FeSi2 (Cmce): theory against experiment

Static dielectric constant: calculated: r²SCAN 39.1 | experiment: 29.9 (β); 31 (β, direct measurement)
Bulk modulus: calculated: r²SCAN 197 GPa; PBEsol 195 GPa; r2SCAN+rVV10 200 GPa; MACE-MPA-0 (machine-learned potential) 157.3 GPa | experiment: 243.5 GPa
Formation energy: calculated: LDA -0.557 eV/atom; PBE0 -0.09 eV/atom; rev-vdW-DF2 -0.438 eV/atom; r2SCAN0 0.042 eV/atom; r2SCAN+D4 -0.327 eV/atom; HSE06 -0.077 eV/atom; PBEsol -0.564 eV/atom; r²SCAN -0.284 eV/atom; OFR2 -0.404 eV/atom; MS2 -0.238 eV/atom; LAK 0 eV/atom; PBE -0.444 eV/atom; rVV10 -0.323 eV/atom; PBE+D3 -0.56 eV/atom | experiment: -18.6 kcal/mol, or -0.269 eV/atom (formation enthalpy, 298 K); -81.17 kJ/mol, or -0.28042 eV/atom (formation enthalpy); -81.9 kJ/mol, or -0.283 eV/atom (formation enthalpy)
Young's modulus: calculated: PBEsol 333 GPa; MACE-MPA-0 (machine-learned potential) 256.8 GPa; r²SCAN 354 GPa; r2SCAN+rVV10 358 GPa | experiment: 205 GPa
Volume: calculated: LDA 11.91 Å³/atom; HSE06 12.04 Å³/atom; PBE 12.49 Å³/atom; vdW-DF-cx 12.29 Å³/atom; LAK 12.37 Å³/atom; r2SCAN+D3 12.04 Å³/atom; PBE0 12.02 Å³/atom; r2SCAN0 12.31 Å³/atom; HSEsol 11.83 Å³/atom; B3LYP 12.5 Å³/atom; r²SCAN 12.22 Å³/atom; rVV10 12.69 Å³/atom; rev-vdW-DF2 12.41 Å³/atom; BEEF-vdW 12.45 Å³/atom | experiment: 12.54 Å³/atom (diffraction)
Debye temperature: calculated: LDA 752 K; PBE0 785 K; HSE06 779 K; PBEsol 742 K; r2SCANh 789 K; HSEsol 794 K; B3LYP 735 K; optB88-vdW 703 K; RPBE 712 K; PBE 722 K; HSE06+D3 811 K; AM05 749 K; revPBE 714 K; r²SCAN 769 K | experiment: 630 K (0 K, calorimetric, heat capacity); 618 K (beta, from Mössbauer f-factor, 300-850 K, Mössbauer spectroscopy); 640 K (β); 613 K (calorimetric)